{"formula": "Ag2InSn", "sg": "Cmmm", "xc": "r2SCAN", "lattice constant a [Å]": 6.177, "lattice constant b [Å]": 8.668, "lattice constant c [Å]": 3.155, "density [g/cm³]": 8.833, "mean distance to the nearest neighbour [Å]": 3.089, "shortest distance from Sn to its first shell of neighbours [Å]": 3.089}
{"formula": "MgHg₂S₂Se", "sg": "No. 156", "xc": "GLLB-SC", "electron effective mass [electron masses]": 0.08}
{"formula": "D022 TiAl₃", "case": "+3% biaxial strain in the (001) plane", "xc": "EAM (force field)", "remark": "doubtful: it relaxed to a cell whose proportions differ from the given one's by over 8%", "volume [Å³ per atom]": 17.0}
{"formula": "WMoS₂Se₂", "sg": "No. 156", "case": "-1.2% biaxial strain in the (0001) plane", "xc": "GFN1-xTB (tight binding)", "remark": "doubtful: it relaxed to a cell whose proportions differ from the given one's by over 8%", "volume [Å³ per atom]": 17.8}
{"formula": "Mn₂Ni₄MgGa", "sg": "No. 166", "xc": "MACE-MPA-0 (machine-learned potential)", "formation energy [eV per atom]": -0.21}
{"formula": "SiC₄", "sg": "No. 160", "case": "+1% biaxial strain in the (0001) plane", "xc": "GFN1-xTB (tight binding)", "computed smallest direct gap [eV]": 2.394}
{"formula": "NaGa4", "sg": "I4/mmm", "case": "-0.5% uniaxial strain along [001]", "xc": "PBEsol", "lattice constant a [Å]": 4.217, "lattice constant c [Å]": 11.16, "density [g/cm³]": 5.050, "mean distance to the nearest neighbour [Å]": 2.682, "shortest distance from Ga to its first shell of neighbours [Å]": 2.472, "longest distance from Ga to its first shell of neighbours [Å]": 2.620, "measured": "unstrained NaGa4 (Al4Ba type, I4/mmm): a = 4.223, c = 11.19 Å"}
{"formula": "MgHfO₃", "sg": "No. 221", "xc": "PBE", "remark": "doubtful", "mean electronic relative permittivity": 5.078, "long-wavelength refractive index (mean over directions)": 2.253}
{"formula": "ZrTiSi₂", "sg": "No. 11", "case": "+1% biaxial strain in the (010) plane", "xc": "MACE-MPA-0 (machine-learned potential)", "volume [Å³ per atom]": 16.5}
{"formula": "Chevrel-phase Mo₆AgS₈", "xc": "GFN1-xTB (tight binding)", "density of states within about 0.4 eV of the Fermi level [states/eV per atom]": 0.765}
{"formula": "chalcopyrite CuGaSe₂", "sg": "No. 122", "xc": "SevenNet-0 (machine-learned potential)", "remark": "without LO-TO splitting", "highest zone-center phonon [cm⁻¹]": 217, "measured": "highest zone-centre phonon 257 cm⁻¹ (polarised infrared reflectivity)"}
{"formula": "TiSn₃S₇Te", "sg": "No. 160", "xc": "PBE", "remark": "doubtful: the gap is so narrow that the bands may be crossed or inverted", "computed band gap [eV]": 0.08}